Computed values

| compound | symmetry | method | result | measured |
|---|---|---|---|---|
| Li₂SiS₃ | Cmc2₁ | r²SCAN | mass density 1.95 g/cc; E_hull (compound itself excluded from the hull) -10 meV per atom; atomisation energy per atom 3.99 eV atom⁻¹ | density 1.97 g/cm³ (equilibrium orthorhombic, calculated from lattice parameters) |
| rubidium ferrate(VI) | Pnma | r²SCAN | maximum magnetic moment on an individual atom 1.28 Bohr magnetons; Js 0.00 T; energy gain of the FM state over the most stable alternative spin configuration -1 meV per magnetic atom | - |
| spinel CdCr2Se4 | Fd-3m | r²SCAN+rVV10 | calculated energy band gap 0.90 eV | band gap 1.3 eV (300 K) |
| Ti₃P | I-4 | r²SCAN | mass density 4.72 g/cc; atomisation energy per atom 5.26 eV atom⁻¹; D(EF) 0.619 per eV per atom | Ti3P (P42/n): density 4.624 g/cm³ (X-ray) |
| Fr2UNpO6 | Fm-3m | r²SCAN+U | enthalpy of formation -2.92 eV atom⁻¹ | - |
| BaCa₅O₆ | C2/m | HSE06 | net magnetization 0.00 μ_B/atom | - |
| Zr4PtSi | P4/nbm | r²SCAN | volume per atom 20.0 Å3/atom | - |
| CrB-type scandium monosilicide | - | PBE | volume per atom 18.1 Å3/atom | - |
| BaSn | Cmcm | r²SCAN | shear modulus of elasticity 18 GPa; modulus of elasticity in tension 45 GPa | - |
| K₂CuFeCl₆ | P4/m | r²SCAN+U+rVV10 | mass density 3.00 g/cc; E_hull (compound itself excluded from the hull) 16 meV per atom; D(EF) 0.07 per eV per atom | - |
| SiO₂N | R3 | GW (G₀W₀@r²SCAN) | calculated energy band gap 10.36 eV | - |
| RbGd3O4F2 | P-3m1 | r²SCAN+rVV10 | calculated min. direct gap 3.48 eV | - |